DFT results

| formula | space group | case | functional | remark | calculated E_gap [eV] | observed |
|---|---|---|---|---|---|---|
| ScNbO4 | No. 15 | - | HISS | - | 5.8 | ScNbO4 (monoclinic wolframite-type, P2/c): band gap 4.8 eV (powder, UV-vis diffuse reflectance) |
| Ni3AuBi8 | R-3 | - | HISS | - | 0.0 | - |
| Ca2Mg5Y | No. 139 | - | HSE | - | 0.0 | - |
| La3GaAl4O12 | Cm | - | WC | - | 3.7 | - |
| Sr3PbO5 | No. 215 | - | HSE | - | 1.7 | - |
| gamma′-GaSe | R-3m | - | HSE06+D3(BJ) | - | 1.7 | GaSe (phase not stated): band gap 2.09 eV (298 K) |
| YZnSn2 | - | (100) thin film, roughly 9 angstroms thick | GGA-PBEsol | - | 0.0 | - |
| Ti3Co2RuSi3 | Amm2 | - | GGA-PBEsol | - | 0.0 | - |
| Mn8N | No. 225 | (111) slab, 4.1 Å slab | GGA-PBEsol | doubtful | 0.0 | - |
| Mn3Fe | No. 194 | (0001) slab, 11.7 Å slab | HSE | - | 0.0 | - |
| Cu3Sc3SiSe8 | No. 81 | - | HSE03 | - | 2.0 | - |
| Ba3CaMg | No. 63 | (001) slab, 9.3 Å slab | HISS | - | 0.0 | - |